Simulation summary

1. Ti2GeC MAX phase (P63/mmc): vdW-DF3-opt2 bulk modulus 163 GPa [experiment: bulk modulus = 211 GPa (298 K, compression)]
2. wolframite-type magnesium tungstate (P2/c): BLYP (remark: without LO-TO splitting) highest zone-center phonon frequency 866 cm⁻¹ [experiment: highest zone-centre phonon = 916.8 cm⁻¹ (wolframite, single crystal, Raman scattering)]
3. diiron arsenide (Fe$_2$As) (P4/nmm): vdW-DF3-opt2 volume 12.5 Å³ per atom [experiment: volume = 13.10 Å³/atom (diffraction)]
4. monazite-type strontium selenate, based on the r2SCAN crystal structure: QSGW computed band gap 8.75 eV
5. pyrite-type manganese ditelluride (Pa$\bar{3}$): r2SCAN+rVV10 lattice constant a 6.898 Å [experiment: a = 6.943 Å]
6. half-Heusler TiNiSn (F-43m): B3LYP computed band gap 1.11 eV
7. wolframite-type manganese tungstate: vdW-DF3-opt2 (remark: without LO-TO splitting) highest zone-center phonon frequency 782 cm⁻¹ [experiment: highest zone-centre phonon = 885 cm⁻¹ (wolframite, highest Raman-active mode (Ag); infrared modes not listed, Raman spectroscopy)]
8. BaLa$_2$In$_2$S$_7$ (Pbam): revTPSS formation energy -1.64 eV per atom